PBE+D3(BJ) gives monoclinic TaSn3Se8 (#10) (biaxial ε∥ = -0.5%, (010) plane) an average volume per atom of 25 Å³ per atom.
optB88-vdW predicts that MoReS4 (Cm) has an average volume per atom of 18 Å³ per atom.
DFT-PBE predicts that tetragonal CaVS3 (#99) (NM calculation) has an average volume per atom of 23 Å³ per atom.
WC predicts that KNb4O5F (P4/mmm) has an average volume per atom of 13 Å³ per atom. Measurements on it find a volume of 13.15 Å³/atom (diffraction).
PET-MAD-S 1.6 (machine-learned potential) predicts that rhombohedral Hg2AsF (#160) has an average volume per atom of 25 Å³ per atom.
MACE-MPA-0 (machine-learned potential) predicts that B2 ScMg (Pm-3m) has an average volume per atom of 23 Å³ per atom.
PET-OMat-S (machine-learned potential) gives cubic Eu3FeO (#221) an average volume per atom of 26 Å³ per atom.
rigid-ion Morse (force field) predicts that trigonal ordered Sn0.25Ge0.25Si0.5O2 (#143) has an average volume per atom of 20 Å³ per atom.